First-principles data

Zr4C5 (I4/m, #87) by DFT (PBEsol) (remark: without LO-TO splitting) => top zone-centre optical mode 560 cm^-1
Ta2PtAl3 (R-3m, #166), fixed Ta2CoAl3 cell by r2SCAN meta-GGA => resistivity ρ at 300 K 14.7 μΩ-cm
Co3NiFe4 (Im-3m, #229) by HSE06 hybrid DFT => atomic volume 12.0 Å^3/atom
Ca4AsP11 (P1), +2% biaxial strain in the (100) plane by r2SCAN meta-GGA => atomic volume 23.1 Å^3/atom
SrGa2Bi (P4/mmm, #123) by HSE06 hybrid DFT => atomic volume 26.6 Å^3/atom
Ta2WTi2C5 (P3m1, #156) by DFT (PBEsol) => atomic volume 10.8 Å^3/atom
SiSn (P6_3mc, #186), (0001) plane strained biaxially by -1% by HSE06 hybrid DFT => unit cell dimension a 4.203 angstrom, unit-cell parameter c 20.91 angstrom, density 4.572 g cm⁻³, average distance from each atom to its closest neighbor 2.583 angstrom, minimum first-shell distance around Sn 2.583 angstrom, maximum first-shell bond length around tin 2.610 angstrom
Pt2IrAg (Pmmm, #47) by vdW-DF3-opt2 => atomic volume 15.4 Å^3/atom
BaSr3Hg4In4 (Pm) by r2SCAN meta-GGA => density 7.747 g cm⁻³, average distance from each atom to its closest neighbor 3.096 angstrom, unit cell dimension a 8.135 angstrom, lattice parameter b 5.021 angstrom, unit-cell parameter c 8.724 angstrom, interaxial angle β in the conventional cell 91.68 deg
CaY4 (I4/m, #87) by vdW-DF3-opt2 => atomic volume 32.3 Å^3/atom
LuScB2O6 (R-3, #148) by r2SCAN meta-GGA => isotropic shear modulus μ (Hill approximation) 77.02 GPa, Young's modulus (Voigt–Reuss–Hill average) 200.3 GPa, ω_max(Γ) of the simulation cell 1229 cm^-1, excess enthalpy over a mechanical mixture of R-3c LuBO3 and R-3c ScBO3 -2.123 meV per atom, Poisson's ratio νH in the Hill approximation 0.300, polycrystalline longitudinal sound velocity 7.171 km/s
Zr2TiSb (P4/mmm, #123) by DFT (PBEsol) => atomic volume 19.8 Å^3/atom
Mo3AlGa2Sb3 (Fmm2) by r2SCAN meta-GGA => density 8.816 g cm⁻³, average distance from each atom to its closest neighbor 2.770 angstrom, unit cell dimension a 4.891 angstrom, lattice parameter b 14.68 angstrom, unit-cell parameter c 8.602 angstrom, Al–neighbour distance averaged over the 10 closest atoms 2.843 angstrom
Rb3GaP2O8 (C2/m, #12) by r2SCAN meta-GGA => electron effective mass m* 0.49 m0
IrNi4 (I4/m, #87) by DFT (PBEsol) => density of electronic states g(E) within roughly 0.2 eV on either side of the Fermi level 1.725 states/eV per atom, spin polarisation in the vicinity of the Fermi level 0.16 %, isotropic shear modulus μ (Hill approximation) 112.2 GPa, Young's modulus (Voigt–Reuss–Hill average) 293.1 GPa, C11 371.6 GPa, C12 185.3 GPa
Zr3S3SeTe2 (Cm), -3% biaxial strain in the (001) plane by r2SCAN+D3(BJ) => calculated minimum direct band gap 0.315 eV
SrAgP (P63/mmc), on the lattice of BaAgP by DFT (PBEsol) => calculated VBM–CBM gap 0.00 eV
ScVO4 (Cmcm, #63) by DFT (PBEsol) => Debye characteristic temperature from elastic data 524.7 K
PbZn4Te2Se3 (Cm, #8) by rev-vdW-DF2 => calculated VBM–CBM gap 1.29 eV
Sc2InAlN4 (P4mm, #99), (001) plane strained biaxially by +0.75% by PET-OMat-S (machine-learned potential) => atomic volume 11.4 Å^3/atom
VCrB2 (Amm2, #38), at 2.5 GPa by r2SCAN meta-GGA => lowest q = 0 optical phonon frequency ν_opt (minus sign if imaginary) 273.2 cm^-1
Co4Al3Ge (P4/mmm, #123), (001) plane strained biaxially by -3% by BEEF-vdW => density of electronic states g(E) within roughly 0.2 eV on either side of the Fermi level 0.492 states/eV per atom, spin polarisation in the vicinity of the Fermi level 5.79 %, largest local spin magnetic moment μ_spin 0.552 μ_B, energy difference ΔE with respect to the unstrained lattice 17.86 meV per atom, mean in-plane stress σ∥ (positive = tensile) -7.857 GPa
SrRhGa (P4/nmm, #129), (001) in-plane biaxial strain of +1.5%, no out-of-plane cell relaxation by DFT (PBEsol) (remark: without LO-TO splitting) => top zone-centre optical mode 223 cm^-1
Ba2LaNbO6 (C2/m, #12), ε = +2% along [010], all other strain components zero by r2SCAN+D3(BJ) => static dielectric constant ε0 58.1; vs measured: unstrained Ba2LaNbO6 (C2/m): static permittivity 45 (Hakki-Coleman resonator)